DFT results

* AuSn2 [I4/mmm, tetragonal], (001)-plane biaxial strain: -2.4%: DFT (PBE) volume 24.2 Å³/atom; vs experiment: unstrained AuSn2 (Pbca): volume 23.88 Å³/atom (diffraction)
* hafnium disulphide [P4_2/nmc, tetragonal]: DFT (PBE) volume 20.4 Å³/atom
* GeBi4Te7 [P-3m1, trigonal], applied [11-20]–[1-100] shear of +2.25%: DFT-LDA hole effective mass mh* harmonically averaged over directions 0.079 m0
* AgLiTaNbO6 [R3, rhombohedral]: DFT (PBEsol) theoretical smallest direct gap 2.558 eV